Calculated properties

rMS-RPBEl gives the (1 0 0) surface of GaAl₃BAs₅ (Imm2) (7.7 Å thick) (remark: doubtful: it includes the strain energy of another functional's geometry) a γ_surf of 0.6 J m-2.

r²SCAN gives a Pb-for-Si substitution in trinickel silicide (Pm3̄m) (1 out of 8) a substitution energy of 3.1 eV.

PBEsol gives a (110)-oriented film of tin arsenide (thickness of about 12 Å, with substitution of the outermost Sn by Si) a theoretical E_gap of 0.0 eV.

r2SCAN+rVV10 predicts that Pb substituting for In in InGaAl2O6 (R3m) (1 in 4) (remark: doubtful: the moment doesn't fit the electron count, so bands are partly filled on this k-mesh) has a theoretical largest spacing between adjacent energy levels near the Fermi level of 1.552 eV and a theoretical electronic gap between occupied and empty levels of 0.000 eV.

r²SCAN gives a Bi-for-Cu substitution in CZTSe (I4̄2m) (1 out of 10) (remark: doubtful) a substitution energy of 2.1 eV.

r2SCAN+D3(BJ)-ATM gives a S-for-O substitution (site 1 of 3) in WPO₅ (C2/c) (1 out of 20) a substitution energy of 3.1 eV.

PBEsol gives neutral antisite Al on the Ca sublattice in CaScPt₂Al (I4̄m2) (25-atom cell, μ_i = μ_i(pure element)) an energy of formation of 1.6 eV.

SOGGA gives SrPdZn (Pnma) a density of states N(E) averaged over approximately E_F ± 0.4 eV of 0.411 states/eV per atom.

HSE06+D3 gives Ca2PbBr6 (C2/m) an a of 17.91 Å, a unit-cell edge length b of 4.325 Å, a c lattice constant of 8.194 Å, a density of 4.046 g/cc, a mean nearest-neighbor separation of 2.926 Å and a conventional unit cell angle β of 97.55 °.

r²SCAN gives a Hf-for-Sr substitution in orthorhombic strontium zirconate (Pnma) (1 out of 8) an a of 5.847 Å, a unit-cell edge length b of 8.155 Å, a c lattice constant of 5.731 Å, a mean dopant–neighbour distance over the 8 closest atoms of 2.398 Å and a ΔV/V (per-atom volumes) of -1.602 %.

OFR2 predicts that the (1 1 0) surface of CaZn₂Al₂ (P4/nmm) (8.3 Å thick) (remark: doubtful: it includes the strain energy of another functional's geometry) has a γ_surf of 1.1 J m-2.

r2SCAN+D3(BJ) predicts that a neutral missing Se atom in Na₃NbSe₄ (I4̄3m) (32-atom cell, μ_i = μ_i(pure element)) (remark: doubtful: it includes the strain energy of another functional's geometry) has an energy of formation of 3.8 eV.

r²SCAN gives RuCoCu₂Al₅ (Imm2) a density of states N(E) averaged over approximately E_F ± 0.2 eV of 0.441 states/eV per atom, a degree of spin polarisation around E_F of 9.95 % and a maximum local spin moment of 1.775 μ_B.

r2SCAN+D3(BJ) gives a Sb-for-Se substitution (site 6 of 7) in ordered HfSe₁.₇₅Te₀.₂₅ (P3m1) (1 out of 21) an a of 3.776 Å, a c lattice constant of 25.21 Å, a mean dopant–neighbour distance over the 3 closest atoms of 2.881 Å and a ΔV/V (per-atom volumes) of 0.218 %.

r²SCAN gives the neutral vacancy (site 1 of 2) in ruthenium (R3̄m) (36-atom cell, μ_i = μ_i(pure element)) an energy of formation of 2.5 eV.

HSE06 predicts that a Sb-for-As substitution in BaLaNi₂As₂ (P3̄m1) (1 out of 8) (remark: doubtful: it includes the strain energy of another functional's geometry) has a substitution energy of 0.6 eV.

r2SCAN+rVV10 predicts that MgAsTe₂Br (C2/m) (remark: doubtful: it includes the strain energy of another functional's geometry) has an E_form of -0.7 eV atom⁻¹.

HSE06 gives B2 cesium hydride a theoretical E_gap of 3.6 eV. Experimentally, CsH (Fm-3m) has a band gap of 4.4 eV (at zero pressure).

HSE06 predicts that the (112̄0) surface of FrK₂H₃ (P3̄m1) (6.2 Å thick) has a γ_surf of 0.2 J m-2.

PBEsol predicts that Cs₃Y₃Zn₃BiSe₈ (P1) (pair in the close arrangement) (remark: doubtful) has a pair interaction energy (negative = attractive) of -1.111 eV.

r²SCAN predicts that a neutral Pd vacancy (site 3 of 7) in Pd13Sn2 (P-1) (30-atom cell, Pd-rich) has an energy of formation of 0.9 eV.

r²SCAN predicts that P substituting for Te in AgCuAl2Te4 (I-4) (1 in 16) has a substitution energy of 0.8 eV.

r2SCANh gives an In-for-Y substitution in strontium yttrium oxide (Fd3̄m) (1 out of 8) a theoretical largest spacing between adjacent energy levels near the Fermi level of 4.612 eV and a theoretical electronic gap between occupied and empty levels of 4.612 eV. Measurements on undoped SrY2O4 (Pnma) find a band gap of 6.1 eV (vacuum-ultraviolet reflectance).

PET-OMat-S (machine-learned potential) gives YLuS2Te (C2) a θ_D from the mean sound velocity of 230.8 K.

r2SCAN+D3(BJ) gives the (100) surface of InBi (P4/nmm) (4.9 Å film) (remark: doubtful: it includes the strain energy of another functional's geometry) a γ_surf of 0.5 J m-2.

HSE06 predicts that Ge₅Si₇ (P2) has a theoretical largest spacing between adjacent energy levels near the Fermi level of 1.043 eV and a theoretical electronic gap between occupied and empty levels of 1.043 eV.

HSE06+D3(BJ) predicts that an I-for-S substitution (site 2 of 2) in 3R-molybdenum disulfide (1 out of 32) (remark: doubtful: it includes the strain energy of another functional's geometry) has a substitution energy of 2.4 eV.

r²SCAN predicts that a Zn-for-Mg substitution in Sr₂MgAg (P4/mmm) (1 out of 8) has an a of 3.987 Å, a c lattice constant of 8.197 Å, a mean dopant–neighbour distance over the 14 closest atoms of 3.740 Å and a ΔV/V (per-atom volumes) of -1.384 %.

r²SCAN gives Cu substituting for Co in Ca2CoC2N2 (C2/c) (1 in 4) an a of 10.99 Å, a unit-cell edge length b of 7.297 Å, a c lattice constant of 4.934 Å, a mean dopant–neighbour distance over the 4 closest atoms of 2.048 Å and a ΔV/V (per-atom volumes) of 0.950 %.

r2SCAN+SOC gives PdPtGe (I4̄m2) a theoretical E_gap of 0.0 eV.

r2SCAN+D3(BJ)-ATM predicts that the (010) surface of Sr2YTaO6 (P21/c) (8.8 Å film) has a γ_surf of 1.4 J m-2.

PBEsol gives the (1 0 0) surface of SrMnGe (P4/nmm) (9.9 Å thick) a mean nearest-neighbor separation of 2.598 Å, a separation of the film's two opposite outermost atomic planes of 8.211 Å and a min. internuclear distance of 2.301 Å.